First-principles data

Task: estimate the MACE-MPA-0 (machine-learned potential) result for orthorhombic In₃PAs₂ (space group Immm).
Answer: V/N 22.6 Å³/atom

Task: estimate the GGA-PBEsol result for Cu (space group R-3m).
Answer: V/N 11.4 Å³/atom
Experiment gives Cu (Fm-3m) a volume of 11.60 Å³/atom (diffraction).

Q: What does optPBE-vdW give for trigonal NiSb₄Te₇ (space group P-3m1) (under an applied pressure of 6 GPa)?
A: The V/N is 27.6 Å³/atom.

Q: What does r²SCAN give for orthorhombic AgCuHgGeSe₄ (space group Ama2) (uniaxial strain ∥ [100]: -1.2%)?
A: The V/N is 25.1 Å³/atom.

Task: estimate the PET-OMat-S (machine-learned potential) result for cubic In₇Te (space group Fm-3m) (uniaxial strain ∥ [111]: +1.6%).
Answer: V/N 29.1 Å³/atom

Q: What does rMS-RPBEl give for Cu6PbO8 (space group Fm-3m) (at 6 GPa)?
A: The V/N is 13.0 Å³/atom.

Task: estimate the r²SCAN+D3(BJ) result for monoclinic C₅H₁₀N₂O₅ (space group C2/c) (under an applied pressure of 1 GPa).
Answer: V/N 8.1 Å³/atom
Experimentally, C5H10N2O5 (C2/c) at ambient pressure has a volume of 8.90 Å³/atom (150 K, diffraction).

Task: estimate the r²SCAN+D3(BJ) result for monoclinic GeH₃BCl₅PSi (space group P2₁/m) (under an applied pressure of 1 GPa).
Answer: V/N 21.5 Å³/atom

Q: What does HSE06 give for tetragonal Ba₂RuCdN (space group P4/mmm)?
A: The V/N is 26.0 Å³/atom.

Q: What does SevenNet-0 (machine-learned potential) give for tetragonal YRuPO (space group P4/nmm) (-1% biaxial strain parallel to (001))?
A: The V/N is 15.6 Å³/atom.

Task: estimate the MACE-MPA-0 (machine-learned potential) result for YAgSSe (space group P21) (at 2 GPa).
Answer: V/N 22.7 Å³/atom

Q: What does r²SCAN give for orthorhombic ordered Rb₀.₅K₀.₅C (space group Pmm2)?
A: The V/N is 26.4 Å³/atom.

Q: What does GGA-PBEsol give for tetragonal ordered Cd₀.₂₅Zn₀.₇₅Se (space group I-42m)?
A: The V/N is 23.7 Å³/atom.

Q: What does r²SCAN give for rhombohedral SnZnGe₂O₆ (space group R3) (ordering with R3 symmetry, 58% of pairs unlike)?
A: The V/N is 11.1 Å³/atom.

Q: What does GGA-PBEsol give for CdGeCl6 (space group R-3)?
A: The V/N is 22.6 Å³/atom.

Q: What does GGA-PBEsol give for MnCo2Sn (space group Fm-3m)?
A: The V/N is 12.8 Å³/atom.
In the lab, it shows a volume of 13.57 Å³/atom (diffraction).

Q: What does rVV10 give for trigonal NbTiMoSe₆ (space group P3m1)?
A: The V/N is 22.1 Å³/atom.

Task: estimate the HSE06 result for rhombohedral ordered Hg₀.₂Zn₀.₈S₀.₄Se₀.₆ (space group R3m).
Answer: V/N 23.0 Å³/atom

Task: estimate the GGA-PBEsol result for Sr3Ru2O7 (space group I4/mmm).
Answer: V/N 12.8 Å³/atom
Experimentally, Sr3Ru2O7 (I4/mmm) has a volume of 12.96 Å³/atom (diffraction).

Task: estimate the r²SCAN result for cubic K₂IrBr₆ (space group Fm-3m).
Answer: V/N 30.3 Å³/atom

Task: estimate the PET-OMat-S (machine-learned potential) result for tetragonal Co₅Al₄Pb (space group P4/mmm).
Answer: V/N 12.8 Å³/atom

Q: What does EAM (force field) give for Fe3Al (space group I4/mmm) (-3% biaxial strain in the (001) plane)?
A: The V/N is 12.2 Å³/atom.

Task: estimate the GGA-PBEsol result for monoclinic VTaO₄ (space group P2/c).
Answer: V/N 10.7 Å³/atom

Q: What does r²SCAN give for rhombohedral ordered Zn₀.₆Hg₀.₄Se (space group R3m)?
A: The V/N is 25.3 Å³/atom.

Task: estimate the SCAN result for tetragonal Fe₇TlN₂ (space group P4/mmm) (remark: doubtful).
Answer: V/N 11.9 Å³/atom

Task: estimate the rev-vdW-DF2 result for triclinic ordered MoOI₀.₅Cl₃.₅ (space group P1) (+1.5% biaxial strain parallel to (100)).
Answer: V/N 24.7 Å³/atom

Q: What does r²SCAN give for triclinic ordered WMo₂Al₀.₅Ga₀.₅ (space group P1)?
A: The V/N is 15.2 Å³/atom.

Q: What does r²SCAN give for Pd5AuAgIn5 (space group Cm)?
A: The V/N is 20.6 Å³/atom.

Q: What does GGA-PBEsol give for Hf5Fe (space group C2/m) (+1% uniaxial strain along [001])?
A: The V/N is 19.4 Å³/atom.

Q: What does GGA-PBEsol give for L12 PtCo₃?
A: The V/N is 11.7 Å³/atom.

Q: What does GGA-PBEsol give for triclinic ordered RuAsTe₀.₅Se₀.₅ (space group P-1)?
A: The V/N is 18.6 Å³/atom.

Q: What does r²SCAN give for rhombohedral V₃Cr₂C₂N₃ (space group R3m)?
A: The V/N is 9.0 Å³/atom.